Computed values

## SrRu4O8 (I4/m)
r2SCAN meta-GGA results
net moment: 0.10 μB per atom

## zircon terbium vanadate
PET-OMat corrected by r²SCAN, by classical dynamics results
mean linear thermal expansion from 300 K to 1200 K in dynamics under a potential corrected by DFT: 6.2 10⁻⁶/K

## ruthenium tetraphosphide (P4_12_12)
r²SCAN+rVV10 results
volume: 15.4 Å³ per atom
lab value: RuP4 (P-1): volume = 15.44 Å³/atom (diffraction)

## Ir2PbB2 (Fddd)
DFT (PBE) results
density: 13.24 g/cm³
energy above competing phases: 82 meV/atom
cohesive energy: 6.11 eV/atom
states at Fermi level: 0.26 per eV per atom

## RbMn2PTe (I4mm)
r2SCAN meta-GGA results
volume: 26.8 Å³ per atom

## Co2WGa (Fm-3m)
r2SCAN meta-GGA results
net moment: 0.74 μB per atom

## Al2O2ClF (P2_1)
r²SCAN+rVV10 results
density: 2.21 g/cm³
energy above competing phases: 155 meV/atom
cohesive energy: 5.56 eV/atom

## potassium niobium oxide (Pm-3m)
r2SCAN meta-GGA results
energy of formation: -2.77 eV per atom
lab value: KNbO3 (orthorhombic perovskite, Amm2): formation enthalpy = -1336 kJ/mol, or -2.769 eV/atom (powder, 298 K, oxide melt solution calorimetry with thermochemical cycle)

## half-Heusler DyPtSb
DFT (PBE) results
energy of formation: -1.21 eV per atom

## NaTiO(BO3) (P-6c2), compare: mixture
DFT (PBE) results
volume in PBE: 11.94 Å³ per atom
formation energy in PBE: -2.562 eV per atom

## MgMnVTe3 (P-6m2)
r²SCAN+rVV10 results
net moment: 0.00 μB per atom

## CsIF (R-3m)
r²SCAN+rVV10 results
volume: 39.2 Å³ per atom

## ordered W0.25Mo0.75O3 (Pm)
r2SCAN meta-GGA results
energy of formation: -2.09 eV per atom

## Cs2PtP2 (Cmcm)
r²SCAN+rVV10 results
density: 5.57 g/cm³
cohesive energy: 3.64 eV/atom

## K2LiYBi2 (Pmc21)
HSE06 hybrid DFT results
theoretical band gap: 1.84 eV

## LiCaBi (F-43m)
HSE06 hybrid DFT results
theoretical band gap: 1.94 eV

## Na2H(OH) (P4_2/m)
DFT (PBE) results
density: 1.48 g/cm³
energy above competing phases: 28 meV/atom
cohesive energy: 2.81 eV/atom

## Li5Cr8Mo3O19 (P1)
r²SCAN+U results
remark: the magnetic order is undecided
magnetisation: 0.30 T
lead of parallel spins over the best other order: -121 meV per magnetic atom

## Mg4Nb2O9 (P-3c1)
HSE06 hybrid DFT results
energy of formation: -2.84 eV per atom
lab value: formation enthalpy = -4424 kJ/mol (powder, DSC heat of reaction of MgO with Nb2O5)

## SrP2N4 (Ama2)
r²SCAN+U, at the ground state's structure results
estimated depth of Eu²⁺'s 5d level below the conduction band: 0.63 eV

## Co2RuPd2 (I4/mmm)
r2SCAN meta-GGA results
energy of formation: 0.11 eV per atom

## Zr5FeAl2 (I4/mcm)
r2SCAN meta-GGA results
volume: 20.2 Å³ per atom

## Rb3Tl3Cr2Se6 (P-62m)
DFT (PBE) results
energy of formation: -0.67 eV per atom

## ZrMn4P2 (Cmmm)
r2SCAN meta-GGA results
volume: 13.2 Å³ per atom

## caesium oxide (R-3m)
DFT (PBE) results
density: 3.93 g/cm³
energy above competing phases: -123 meV/atom
cohesive energy: 2.50 eV/atom
lab value: density = 4.65 g/cm³, cohesive energy = 179 kcal/mol (298 K)

## CoHBO3 (Cc)
r2SCAN meta-GGA results
density: 3.88 g/cm³
cohesive energy: 5.33 eV/atom

## CsCuWSe4 (I-4)
DFT (PBE) results
net moment: 0.00 μB per atom

## Cl2O4 (P21/m)
r²SCAN+D4 results
net moment: 0.00 μB per atom

## AgCuSe (Pnma)
r²SCAN+rVV10 results
shear modulus: 17 GPa
Young's modulus: 46 GPa

## CsLa2CuSe4 (Cmcm)
r²SCAN+rVV10 results
volume: 29.9 Å³ per atom
lab value: volume = 29.83 Å³/atom (diffraction)

## PbSiO3 (P21/c)
DFT (PBE) results
theoretical band gap: 3.00 eV

## Mn2FePd6Cu (I-4m2)
PBE, unrelaxed results
mean altermagnetic splitting in PBE: 0.048 eV
largest altermagnetic splitting in PBE: 0.31 eV
spin polarisation of a current along its best direction in PBE: 5 %
largest site moment in PBE: 3.72 μB